Calculated properties

We ran PBEsol on Sc3AlInN5 in Cm and found that its volume is 10.9 Å³ per atom.
When orthorhombic ZnGeN2 in Pna21 is calculated with PBEsol, the volume is 11.3 Å³ per atom. In the lab, it shows a volume of 11.40 Å³/atom (diffraction).
When caesium lead bromide (CsPbBr<sub>3</sub>) in I4/mcm, No. 140 is calculated with PET-OMAD-S (machine-learned potential), the volume is 39.1 Å³ per atom. In the lab, CsPbBr3 (Pnma) shows a volume of 39.83 Å³/atom (diffraction).
When Ta3NbO10 in Pm is calculated with PBE, the volume is 17.9 Å³ per atom.
We ran PBEsol on CdHgTe<sub>2</sub> in P3m1, No. 156 and found that its volume is 34.6 Å³ per atom.
When nickeline (nickel monoarsenide) in P6<sub>3</sub>/mmc, No. 194 is calculated with MACE-MPA-0 (machine-learned potential), the volume is 14.6 Å³ per atom. Measurements on NiAs (P63/mmc) find a volume of 14.07 Å³/atom (diffraction).
We ran PET-OMat-S (machine-learned potential) on Hf<sub>2</sub>Zr<sub>2</sub>Nb<sub>2</sub>C<sub>3</sub>N<sub>3</sub> in Pm, No. 6 and found that its volume is 11.9 Å³ per atom.
We ran SevenNet-l3i5+D3(BJ) (machine-learned potential) on scandium orthotantalate (ScTaO<sub>4</sub>) in I-4m2, No. 119 and found that its volume is 13.3 Å³ per atom.
We ran MACE-MPA-0 (machine-learned potential) on SeS<sub>3</sub> in Im-3m, No. 229 and found that its volume is 18.8 Å³ per atom.
We ran rigid-ion Morse (force field) on Sn<sub>3</sub>GeO<sub>8</sub> in I-42m, No. 121 and found that its volume is 11.2 Å³ per atom.
We ran MACE-MPA-0+D3(BJ) (machine-learned potential) on Ge<sub>2</sub>N<sub>2</sub>O in Cmc2<sub>1</sub>, No. 36 and found that its volume is 13.8 Å³ per atom. Experiment gives it a volume of 13.68 Å³/atom (diffraction).
When Zn<sub>2</sub>SnSiO<sub>6</sub> in R3, No. 146 is calculated with rigid-ion Morse (force field), the volume is 9.9 Å³ per atom.